DFT results

rhombohedral K2P in R-3m, no. 166
functional: r2SCAN+rVV10
volume: 30.3 Å³/atom

trigonal Al16MnO64Si16Sr7 in P-3, no. 147
functional: DFT (r2SCAN)
volume: 13.5 Å³/atom

CsTmCdSe3 in Cmcm
functional: r2SCAN+rVV10
volume: 30.4 Å³/atom

cubic BHg2Pd6 in Fm-3m, no. 225
functional: DFT (r2SCAN)
volume: 15.3 Å³/atom

senarmontite (O3Sb2), spin-paired calculation
functional: DFT (r2SCAN)
volume: 18.0 Å³/atom
experiment: O3Sb2 (Fd-3m): volume = 17.17 Å³/atom (diffraction)

tetragonal In3Te2 in P4/nmm, no. 129
functional: r2SCAN+rVV10
volume: 29.2 Å³/atom

tetragonal HfIn in P4/mmm, no. 123
functional: r2SCAN+rVV10
volume: 21.1 Å³/atom

rhombohedral Bi2S2Se in R-3m, no. 166
functional: hybrid DFT (HSE06)
volume: 29.9 Å³/atom

tetragonal AgAsIn2Te2 in I-4m2, no. 119
functional: hybrid DFT (HSE06)
volume: 32.1 Å³/atom

monoclinic GeN2OSi in Cm, no. 8
functional: DFT (r2SCAN)
volume: 12.7 Å³/atom

orthorhombic O7Sr3Zr2 in Fmm2, no. 42
functional: hybrid DFT (HSE06)
volume: 14.9 Å³/atom

Mn3GaC in Pm-3m
functional: r2SCAN+rVV10
volume: 12.4 Å³/atom
experiment: volume = 11.83 Å³/atom (diffraction)